First-principles data

## B-tantalum pentoxide (C2/c)
r²SCAN results
lattice constant a: 12.82 Å
lattice constant b: 4.867 Å
lattice constant c: 5.534 Å
experiment: a = 12.785, b = 4.854, c = 5.528 Å (X-ray powder diffraction, on the paper's own axes)

## Zr2AuZn (I4/mmm)
r²SCAN results
lattice constant a: 4.281 Å
lattice constant c: 8.245 Å

## AgCrO3F (C2/m)
r2SCAN+D3(BJ) results
lattice constant a: 9.117 Å
lattice constant b: 7.613 Å
lattice constant c: 4.851 Å
β of the conventional cell: 96.55 °

## Ba5Ta4O15 (P-3m1), Gd on the Ba site (site 1 of 3), 1 in 5
GGA-PBEsol results
lattice constant a: 5.731 Å
lattice constant c: 11.68 Å
mean distance from the doped site to its 12 nearest neighbours: 2.780 Å
change in volume per atom: -1.682 %

## ZrGeSSe3 (Cmc21), Y substituting for Zr, 1 in 6
r2SCAN+D3(BJ) results
lattice constant a: 3.729 Å
lattice constant b: 14.82 Å
lattice constant c: 10.50 Å
mean distance from the doped site to its 8 nearest neighbours: 2.855 Å
change in volume per atom: 1.004 %

## Ti2In3 (P4/m)
r²SCAN results
lattice constant a: 6.764 Å
lattice constant c: 4.314 Å
density: 7.407 g/cm³
mean distance to the nearest neighbour: 2.903 Å
shortest distance between two atoms: 2.874 Å

## Mo2VSnS8 (P3m1), Bi on the Mo site (site 1 of 2), 1 in 6
r2SCAN+rVV10 results
lattice constant a: 3.359 Å
lattice constant c: 24.37 Å
mean distance from the doped site to its 6 nearest neighbours: 2.734 Å
change in volume per atom: 3.913 %

## Ca2Zn7Al (P-4m2)
r²SCAN results
lattice constant a: 4.070 Å
lattice constant c: 11.22 Å

## CoPdZn6 (P4/mmm)
r²SCAN results
lattice constant a: 3.736 Å
lattice constant c: 7.532 Å

## ordered GaP0.25As0.5Sb0.25 (Pm), Si on the As site (site 1 of 2), 1 in 8
r²SCAN results
lattice constant a: 6.989 Å
lattice constant b: 4.026 Å
lattice constant c: 7.063 Å
mean distance from the doped site to its 4 nearest neighbours: 2.393 Å
change in volume per atom: -0.419 %

## TlAu3O6 (C2/m)
r2SCAN+D3(BJ) results
lattice constant a: 10.59 Å
lattice constant b: 6.728 Å
lattice constant c: 4.081 Å

## chalcopyrite CuInS2 (I-42d), I substituting for S, 1 in 16
r²SCAN results
lattice constant a: 5.579 Å
lattice constant c: 11.30 Å
mean distance from the doped site to its 4 nearest neighbours: 2.906 Å
change in volume per atom: 3.652 %